formula & symmetry & system & observed & method & result \\
\hline
TaCu & R$\bar{3}$m & - & - & PBEsol & average volume per atom 15 Å^3/atom \\
In$_3$Al$_2$P$_4$Sb & R3m & - & - & mTASK & average electron effective mass 0.16 mₑ \\
Sn2GeC & I-42d & - & - & PBEsol & computed band-gap energy 0.0 eV \\
La2PtPd & Pmc21 & - & - & r²SCAN & lattice parameter a 4.647 angstrom; b lattice parameter 5.811 angstrom; c-axis length 7.511 angstrom; density ρ 9.485 g/cm^3; mean nearest-neighbour distance 3.024 angstrom \\
21H-SiC & - & - & SiC (51-layer polytype, R3m): volume 10.34 Å³/atom (diffraction) & r2SCAN+D3(BJ) & average volume per atom 10 Å^3/atom \\
In$_2$Ga$_3$P$_4$Sb & R3m & [11$\bar{2}$0] axis strained uniaxially by -4.5% & - & BEEF-vdW & strain energy per atom 14.77 meV/atom; uniaxial stress (+ tensile, − compressive) -4.373 GPa \\
Hf$_4$Pt$_3$Pd & Pm & - & - & PBEsol & ΔH$_f$ -1.0 eV per atom \\
Ru3NiGa2 & P-3m1 & - & - & PBEsol & average volume per atom 13 Å^3/atom \\